{"formula": "FeTi2Ga2", "sg": "P4/mbm", "xc": "optB88-vdW", "N(E) within ~0.2 eV of EF [states/eV per atom]": 0.666, "spin polarisation of the electronic states near the Fermi level [%]": 3.56, "largest on-site spin moment [μ_B]": 1.654}
{"formula": "rocksalt YAs", "xc": "r²SCAN", "VRH Poisson's ratio": 0.215, "polycrystalline longitudinal sound velocity [km s⁻¹]": 5.369, "S-wave velocity of the polycrystalline material [km s⁻¹]": 3.234, "Debye characteristic temperature from elastic data [K]": 365.5}
{"formula": "Rb3ClBr2", "sg": "P-3m1", "xc": "r²SCAN", "bulk modulus K [GPa]": 15}
{"formula": "C15 LaOs2", "sg": "Fd-3m", "xc": "PBEsol+U", "mean atomic volume [A^3/atom]": 18.7, "measured": "volume = 19.29 Å³/atom (diffraction)"}
{"formula": "Y3SiN", "sg": "Pm-3m", "case": "with the lattice vectors of Y3GeN", "xc": "DFT-LDA", "calculated electronic band gap [eV]": 0.00}
{"formula": "PF4", "sg": "P1", "case": "with the lattice vectors of AsF4", "xc": "HSE06+D3(BJ)", "calculated electronic band gap [eV]": 7.14}
{"formula": "Pb2HfZrO6", "sg": "Fm-3m", "xc": "AM05", "remark": "doubtful", "hole effective mass mh* harmonically averaged over directions [m₀]": 1.594}
{"formula": "ordered AlAs0.4Sb0.6", "sg": "R3m", "xc": "PET-MAD-S 1.6 (machine-learned potential)", "bulk modulus K [GPa]": 56}
{"formula": "FePtGa2", "sg": "P4/mmm", "case": "with the lattice vectors of FeNiGa2", "xc": "GGA-PBEsol", "total magnetic moment per atom [Bohr magnetons per atom]": 0.00}
{"formula": "Mo2ZnC", "sg": "R-3m", "xc": "PET-OMAD-S (machine-learned potential)", "G_VRH [GPa]": 72.14, "isotropic Young's modulus in the Voigt–Reuss–Hill (VRH) scheme [GPa]": 189.8, "C11 [GPa]": 287.3, "C12 [GPa]": 102.4, "C13 [GPa]": 126.6, "C33 [GPa]": 258.8}
{"formula": "Ba4GeTeIBr", "sg": "Imma", "case": "ordering with Imma symmetry, 50% of pairs unlike", "xc": "HSE", "calculated electronic band gap [eV]": 0.46}
{"formula": "Pb3SnS2Se2", "sg": "Pmm2", "case": "uniaxial [100] strain of +1.5%", "xc": "GGA-PBEsol", "strain energy [meV atom⁻¹]": 0.900, "uniaxial stress (tension positive) [GPa]": 0.755}
{"formula": "CuSbF6", "sg": "P3m1", "xc": "SevenNet-0 (machine-learned potential)", "mean atomic volume [A^3/atom]": 17.7}
{"formula": "YNiAl4Sn2", "sg": "R-3m", "xc": "r²SCAN+rVV10", "N(E) within ~0.2 eV of EF [states/eV per atom]": 0.200}
{"formula": "NaLiZnO2", "sg": "P3m1", "case": "-3.6% uniaxial strain along [0001]", "xc": "TASK", "electron effective mass m* [m₀]": 0.38}
{"formula": "AlB3As4", "sg": "R3m", "case": "uniaxial [1-100] strain of +2%", "xc": "GGA-PBEsol", "mean atomic volume [A^3/atom]": 15.9}
{"formula": "hexagonal GaTe", "sg": "P63/mmc", "case": "at a pressure of 2 GPa", "xc": "r²SCAN+D3(BJ)", "ΔV/V0 [%]": -6.388}
{"formula": "LaCuOTe", "sg": "P4/nmm", "xc": "r²SCAN+D4", "lowest zone-center optical phonon frequency (negative if imaginary) [cm^-1]": 21.44, "mean electronic dielectric constant ε∞": 8.023, "direction-averaged n(0)": 2.833}
{"formula": "double perovskite Sr2TiMoO6", "sg": "Fm-3m", "xc": "r²SCAN+SOC", "calculated electronic band gap [eV]": 0.00}
{"formula": "AuBSe2", "sg": "I-42d", "xc": "SevenNet-l3i5 (machine-learned potential)", "lowest zone-center optical phonon frequency (negative if imaginary) [cm^-1]": -27.68}
{"formula": "MgTi3Ir2NiIn2", "sg": "Amm2", "xc": "GGA-PBEsol", "remark": "without LO-TO splitting", "highest optical phonon frequency at Γ [cm^-1]": 353}
{"formula": "Pb3S2Te", "sg": "C2/m", "case": "chemically ordered, C2/m", "xc": "optPBE-vdW", "remark": "doubtful", "hole effective mass mh* harmonically averaged over directions [m₀]": 0.157}
{"formula": "Ta2CrCo", "sg": "P4/mmm", "xc": "r²SCAN", "mean atomic volume [A^3/atom]": 14.3}
{"formula": "ordered InSe0.5S0.5", "sg": "P-6m2", "xc": "DFT-LDA", "mean atomic volume [A^3/atom]": 26.3}